First-principles data

According to DFT-r2SCAN, Nb₆InSi (No. 53) has an atomic volume of 17.7 Å³ per atom.
According to DFT-r2SCAN, TlRhSe₂ (No. 166) has an atomic volume of 22.8 Å³ per atom.
According to r2SCAN+rVV10, Na₃W₂O₇ (No. 14) has an atomic volume of 11.9 Å³ per atom.
According to r2SCAN+rVV10, In₂WN₄ (No. 122) has an atomic volume of 15.1 Å³ per atom.
According to DFT-HSE06, GaAlAsP (No. 160) has an atomic volume of 21.7 Å³ per atom.
According to DFT-r2SCAN, rock-salt CrTe has an atomic volume of 23.6 Å³ per atom. In the lab, CrTe (P63/mmc) shows a volume of 21.31 Å³/atom (diffraction).
According to r2SCAN+rVV10, Pt₂Se₃ (No. 166) has an atomic volume of 20.2 Å³ per atom.
At the r2SCAN+rVV10 level, AgSb₃ (No. 166) shows an atomic volume of 25.9 Å³ per atom.
According to DFT-r2SCAN, Nb₃Re (No. 223) has an atomic volume of 17.3 Å³ per atom.
At the DFT-r2SCAN level, FeCoBe (I4mm) shows an atomic volume of 10.2 Å³ per atom.
At the DFT-r2SCAN level, CaZnSbH (R-3m) shows an atomic volume of 21.5 Å³ per atom.
According to DFT-r2SCAN, TiNbO₂ (No. 166) has an atomic volume of 11.8 Å³ per atom.
At the DFT-r2SCAN level, HgZn5Se3S3 (Pmm2) shows an atomic volume of 22.0 Å³ per atom.
According to DFT-r2SCAN, HfTa₂As (No. 63) has an atomic volume of 18.1 Å³ per atom.
According to DFT-HSE06, CaTa2O4 (Pnnm) has an atomic volume of 12.4 Å³ per atom.
According to DFT-PBEsol, HfNb₇Mo₄ (No. 164) has an atomic volume of 16.9 Å³ per atom.